Computed values

Compound & Symmetry & Functional & Remark & Result & measured \\
\hline
Eu1 Mg2 N2 & P$\bar{3}$m1 & GGA-PBE & - & largest local moment 6.63 μB; saturation magnetisation μ_0M_s 1.16 T; absolute spin polarisation at the Fermi level 100 %; E(lowest non-FM order) − E(FM) 2 meV per magnetic atom & - \\
LiFeAsO4 & Pc & r²SCAN+U & the magnetic order is undecided & largest local moment 3.37 μB; saturation magnetisation μ_0M_s 0.00 T; E(lowest non-FM order) − E(FM) -0.5 meV per magnetic atom & - \\
Mn1 Na1 P1 & P4/nmm & r²SCAN & - & largest local moment 3.76 μB; saturation magnetisation μ_0M_s 0.00 T; E(lowest non-FM order) − E(FM) -543 meV per magnetic atom & ordered moment 3.65 μB (PbFCl type, for Mn, extrapolated to 0 K) \\
F6 Mn1 Rh1 & P$\bar{1}$ & r²SCAN+U & - & largest local moment 3.43 μB; saturation magnetisation μ_0M_s 0.00 T; E(lowest non-FM order) − E(FM) -6.7 meV per magnetic atom & - \\
Gd2 P4 Y3 & C2/m & GGA-PBE & - & largest local moment 6.96 μB; saturation magnetisation μ_0M_s 0.00 T; absolute spin polarisation at the Fermi level 0.0 %; E(lowest non-FM order) − E(FM) -10 meV per magnetic atom & - \\
cobalt sulfate (CoSO$_4$) & Cmcm & r²SCAN & - & largest local moment 2.57 μB; saturation magnetisation μ_0M_s 0.00 T; E(lowest non-FM order) − E(FM) -12 meV per magnetic atom & ordered moment 3.3 μB (CrVO4 type, for Co) \\
spinel manganese dioxide & - & PBE+U & - & largest local moment 2.87 μB; saturation magnetisation μ_0M_s 1.00 T; E(lowest non-FM order) − E(FM) 21 meV per magnetic atom & MnO2 (P42/mnm): ordered moment 2.34 μB (for Mn) \\
F1 Fe1 O2 Pb1 & P4mm & GGA-PBE & - & largest local moment 3.44 μB; saturation magnetisation μ_0M_s 0.00 T; E(lowest non-FM order) − E(FM) -348 meV per magnetic atom & - \\